Compound; Symmetry; System; Theory; V/N [A^3/atom]; experiment
Au3PSe4; Pmn21; -; DFT-PBEsol; 23.2; -
KTlCl2; R-3m; -; DFT-PBEsol; 31.2; -
monoclinic CI3F3Si; #12; 3 GPa; HSE06+D3; 23.7; -
cubic Pt7Al intermetallic; #225; 2 GPa; PET-OMAD-S (machine-learned potential); 14.7; -
rhombohedral Cd5Zn2Se2Te5; #160; -; DFT-PBEsol; 30.7; -
orthorhombic SiSe2; #72; 4 GPa; PET-OMat-S+D3(BJ) (machine-learned potential); 22.7; SiSe2 (Ibam) at ambient pressure: volume 28.25 Å³/atom (diffraction)
tetragonal Ta8In intermetallic; #139; -; PET-OMat-S (machine-learned potential); 18.7; -
cubic BaCaSnBiO6; #216; 9 GPa; DFT (LDA); 13.6; -
monoclinic strontium copper chromium sulfide (SrCuCrS3); #11; parallel magnetic moments; DFT-PBEsol; 18.2; -
BeCAs2; I-42d; -; DFT (r2SCAN); 15.3; -
tetragonal strontium lead oxide (Sr3Pb5O8); #107; -; SevenNet-l3i5 (machine-learned potential); 20.0; -
triclinic CsGeTaS5; #2; +2.4% (001) biaxial strain; PET-OMAD-S (machine-learned potential); 26.8; -
rhombohedral indium gallium arsenide (InGa6As7); #160; -2.4% (0001) biaxial strain; hybrid DFT (HSE06); 22.7; -
trigonal Sn2ZrS3Te3; #156; -; r2SCAN+rVV10; 27.5; -
rhombohedral nickel telluride (Ni2Te3); #148; -; r2SCAN+rVV10; 20.9; -
hexagonal tungsten rhenium sulfide (WRe2S6); #187; -; rev-vdW-DF2; 18.0; -